Computed values

crystal; symmetry; system; method; remark; result; experiment
ordered Ta0.5Nb0.5C; Pmma; neutral carbon monovacancy (next to 4 Nb and 2 Ta), periodic cell with 32 atoms; DFT (PBEsol); -; electronic DOS in a window of about ±0.4 eV centered on the Fermi energy 0.403 states/eV per atom; -
Sn3Cd3Ni2Pt2; Pm; -; DFT (r2SCAN); -; electronic DOS in a window of about ±0.4 eV centered on the Fermi energy 0.300 states/eV per atom; -
MgHg2; C2/m; (001) surface, 6.8 Å film; DFT (PBEsol); -; surface formation energy 0.69 J/m²; -
phenacite-type germanium nitride; -; (0001) surface plane, 7.7 Å thick; DFT-LDA; -; "mean nearest-neighbour distance 1.796 Å; slab thickness between the outermost nuclei 6.817 Å; shortest nearest-neighbor distance 1.732 Å"; -
titanium nitride (TiN); -; (1 1 0) surface plane, 7.4 Å thick; revPBE; -; surface formation energy 2.65 J/m²; -
O3-lithium cobalt oxide; -; substitutional chromium impurity at the cobalt site, doped at 1 in 13, biaxially strained by +2% in the (0001) plane; DFT (PBE); doubtful; "net μ_spin per cell 3 μ_B; largest local magnetic moment (spin contribution) 2.297 μ_B"; -
TaSiAs; P4/nmm; (1 0 0) surface plane, 5.2 Å thick; DFT (PBEsol); -; electronic DOS in a window of about ±0.2 eV centered on the Fermi energy 0.814 states/eV per atom; -
brookite titanium dioxide; Pbca; -; HSEsol; -; calculated smallest direct gap 3.749 eV; band gap 3.3 eV (brookite)
WNb3Hf2N6; P3m1; -; DFT (PBE); -; electronic DOS in a window of about ±0.4 eV centered on the Fermi energy 0.322 states/eV per atom; -
Zn2SSe; P-4m2; neutral Se vacancy, under +3% of biaxial strain in the (001) plane, 32-atom cell, from the pure elements; DFT (PBE); -; ΔE_f 3.51 eV; -
Zn3V; Pm-3m; (1 1 1) surface plane, 4.3 Å thick; DFT (PBEsol); -; electronic DOS in a window of about ±0.2 eV centered on the Fermi energy 1.161 states/eV per atom; -
TiSiC2; P3m1; biaxially strained by -1.5% in the ordered crystal's own (0001) plane; PBE0; -; "calculated largest gap near E_F 2.527 eV; calculated gap between the highest occupied and lowest unoccupied levels 2.527 eV"; -
cadmium metastannate (CdSnO3); C2/m; neutral tin monovacancy, 30-atom simulation cell, with respect to the elemental phases; MACE-MPA-0 (machine-learned potential); -; ΔE_f 9.65 eV; -
aluminum antimonide (AlSb); -; -; PET-MAD-S 1.6 (machine-learned potential); -; cell volume per atom 29.5 Å^3/atom; volume 28.86 Å³/atom (diffraction)
Sn2GeC2Si7; Cm; -; DFT (PBE); doubtful: the cell and its end members may not have kept one structure; excess enthalpy over a mechanical mixture of Cm Sn2Ge3Si7 and Cm Sn2C3Si7 116.0 meV atom⁻¹; -
Ni2FeMn; P4/mmm; substitutional copper impurity at the nickel site, 6.25% Cu doping; DFT (PBE); doubtful; "electronic DOS in a window of about ±0.4 eV centered on the Fermi energy 0.905 states/eV per atom; spin polarization near E_F -32.84 %"; -
GeSb2S2Te2; R3m; 2D form, 2 layers thick; hybrid DFT (HSE06); doubtful; work function 6.67 eV; -
Ni2PdPtSi4; Pm; -; DFT (r2SCAN); -; formation energy per atom -0.53 eV per atom; -
Pt2CeSi2; P4/nmm; (1 0 0) surface plane, 4.2 Å thick; DFT (PBEsol); -; "mean nearest-neighbour distance 2.499 Å; slab thickness between the outermost nuclei 2.424 Å; shortest nearest-neighbor distance 2.373 Å"; -
Al2GaN3; P3m1; (11-20) surface plane, 9.4 Å thick; PBE+D3; doubtful: it includes the strain energy of another functional's geometry; surface formation energy 2.41 J/m²; -
Al3Ga3NAs5; Pmm2; neutral aluminum monovacancy (site 3 of 3), periodic cell with 24 atoms; DFT-LDA; doubtful; "net μ_spin per cell 0.309 μ_B; largest local magnetic moment (spin contribution) 0.104 μ_B"; -
BiSbTe3; R3m; 2D form, 3 layers thick; PBE+D3(BJ); doubtful; E_vac − E_VBM 4.76 eV; -
Sb3GaSe2Te4; Cm; 2D form, 1 ML; PBE+D3(BJ); -; "mean nearest-neighbour distance 2.857 Å; thickness between the outermost atoms 6.948 Å; a 4.109 Å; lattice constant b 7.098 Å"; -
AlIn6; C2/m; -; DFT (PBE); -; cell volume per atom 26.1 Å^3/atom; -